HISS predicts that dolomite CaMgC2O6 in R-3 has a theoretical energy gap of 8.35 eV. HSE predicts that MgZn₄S₃Se₂ in #160 (+2.4% [11̄00] uniaxial strain) has a theoretical energy gap of 2.52 eV. DSH+SOC predicts that B₃AsPSb in #8 has a theoretical energy gap of 1.22 eV. HSE gives wurtzite MgSe in P63mc a theoretical energy gap of 3.61 eV. Experimentally, MgSe (zinc blende, F-43m) has a band gap of 4.05 eV (300 K). PBEsol+D3 predicts that NaSnP in R3m has a theoretical energy gap of 0.43 eV. When NaSnP (P63mc) is measured, the optical gap is 0.95 eV (from a Tauc plot for an indirect gap, at an unstated temperature, by diffuse reflectance). PBEsol+SOC predicts that Ag₃Pd in #139 (at the lattice parameters of Ag₃Cu) has a theoretical energy gap of 0.00 eV. HSE gives LuCuSe₂ in #62 a theoretical energy gap of 2.27 eV. WC predicts that ordered Si₀.₅Ge₀.₅ in #156 (under an applied pressure of 6 GPa) has a theoretical energy gap of 0.32 eV. Measurements on Si0.5Ge0.5 (alloy, amorphous) find an optical gap of 1.43 eV (film, hydrogenated a-Si,Ge:H, about 50 at.% Ge, magnetron sputtered, Tauc plot). HSEsol gives Ru₂CoAl₃ in #164 a theoretical energy gap of 0.00 eV. HSE predicts that PdNi₂Al in #123 (-1% [001] uniaxial strain) has a theoretical energy gap of 0.00 eV. mBJ predicts that ordered Sc₀.₅In₀.₅N in #59 (-3% [001] uniaxial strain) has a theoretical energy gap of 2.65 eV. HSE predicts that InTaO₄ in #65 (+2% [100] uniaxial strain, lateral dimensions fixed) has a theoretical energy gap of 3.94 eV. WC predicts that CrB-type MoB (biaxially strained by +3.6% in the (100) plane, cell otherwise fixed) has a theoretical energy gap of 0.00 eV. In experiments on unstrained MoB (β, Cmcm), the band gap is 0 eV (metallic, no gap). r2SCANh gives CsAgTe in P-6m2 a theoretical energy gap of 1.40 eV. r²SCAN predicts that CdHg3SeTe3 in R3m has a theoretical energy gap of 0.00 eV. r²SCAN gives Cs₂TiCl₄Br₂ in #12 (at the lattice parameters of Cs₂HfCl₄Br₂) a theoretical energy gap of 2.17 eV.